DFT results

Within DFT (r2SCAN), Y₃Mg₃AlSi₂ (space group No. 189) is found to have a volume of 22.1 Å³/atom. Within a Pourbaix diagram (r²SCAN+rVV10, with tabulated energies of ions and oxides), Tl2Hg3Se4 (space group C2/c) is found to have a largest share of its atoms other than O and H that dissolve or leave as gas at pH 7 from −0.7 to 0.7 V of 67 %, a volume of the solids with oxygen that it turns into where it is least stable at pH 7 from −0.7 to 0.7 V, over its own of 0.0 and a largest driving force to decompose in water at pH 7 from −0.7 to 0.7 V of 0.52 eV per atom. Na₆O₂Se (space group No. 225) (gap: HSE06) was studied in the Bethe-Salpeter equation (on r²SCAN's bands), where its binding energy of the lowest singlet exciton by the Bethe-Salpeter equation equals 0.307 eV, its height of the first bright exciton above the lowest singlet equals 0.000 meV and its height of the lowest singlet exciton above the lowest triplet equals 25.5 meV. HfMo (space group Pm-3m) was studied in DFT (PBE), where its formation energy equals 0.04 eV/atom. AgSbO3 (space group Fd-3m) was studied in DFT (PBE), where its formation energy equals -0.94 eV/atom. ScRh₂Al₃ (space group No. 191) was studied in DFT (r2SCAN), where its density equals 5.64 g/cm³, its energy above competing phases equals 108 meV/atom, its cohesive energy equals 5.17 eV/atom and its states at Fermi level equals 0.59 per eV per atom. Within r²SCAN+rVV10, K₂CuO₂ (space group No. 71) is found to have a formation energy of -1.19 eV/atom. Within r²SCAN+rVV10, RhOCl₂ (space group No. 132) is found to have a formation energy of -0.67 eV/atom. Within r²SCAN+rVV10, Sr₂PbI₆ (space group No. 166) is found to have a magnetic moment of 0.00 μB/atom. Ti₃Te (space group No. 223) (spin polarisation off) was studied in DFT (r2SCAN), where its volume equals 17.4 Å³/atom. Within a learned potential, on a structure that the potential relaxed and DFT didn't, Sr2MnN3 (space group P-62m) is found to have a volume by a learned potential, on a structure that it relaxed and DFT didn't of 16.01 Å³ per atom, a formation energy by a learned potential, on a structure that it relaxed and DFT didn't of -0.510 eV per atom and an energy above rivals by a learned potential, on a structure that it relaxed and DFT didn't of 246 meV per atom. Within r²SCAN+rVV10, LiMn2VO6 (space group R3) is found to have a magnetic moment of 0.80 μB/atom. Experiment gives Cu2ZnI4 (I-42m) a band gap of 3.1 eV (film, optical absorption). Cu₂ZnI₄ (space group No. 82) was studied in hybrid DFT (HSE06), where its calculated least direct gap equals 2.99 eV. Within hybrid DFT (HSE06), Ac₂MgO₄ (space group No. 64) is found to have a calculated band gap of 4.11 eV. As measured, NaBiO2 (C2/c) has a volume of 15.60 Å³/atom (diffraction). Within DFT (r2SCAN), NaBiO₂ (space group No. 15) is found to have a volume of 15.5 Å³/atom. Rb₃VCl₅ (space group No. 11) was studied in r²SCAN+rVV10, where its magnetic moment equals 0.00 μB/atom. Within DFT (r2SCAN), CsKSn2F6 (space group Fm-3m) is found to have a volume of 20.8 Å³/atom. Within DFT (PBE), FeHfO₃ (space group No. 148) is found to have a largest atomic moment of 3.41 μB, a magnetisation of 0.78 T, a size of the spin polarisation at Fermi level of 100 % and a lead of parallel spins over the best other order of 11 meV per magnetic atom. elpasolite-type Rb₂NaAlF₆ was studied in DFT (PBE), where its density equals 3.68 g/cm³, its energy above competing phases equals -33 meV/atom and its cohesive energy equals 4.46 eV/atom. LiScO₂ (space group No. 141) was studied in AFQMC on the volume (against r²SCAN), where its correction by AFQMC to the volume equals -0.1 %. Within HSEsol, CuAl₂PN₄ (space group No. 121) is found to have a formation energy of -1.04 eV/atom. NaVWO₆ (space group No. 143) (compare: mixture) was studied in PBEsol against the same mixture, where its energy in PBEsol above the mixture of its competing phases equals 31 meV per atom. (H₃O)MgF₃·6H₂O (space group No. 7) was studied in r²SCAN+D3, where its calculated band gap equals 6.18 eV. NaMn₂AsTe (space group No. 107) was studied in r²SCAN+rVV10, where its magnetic moment equals 0.00 μB/atom.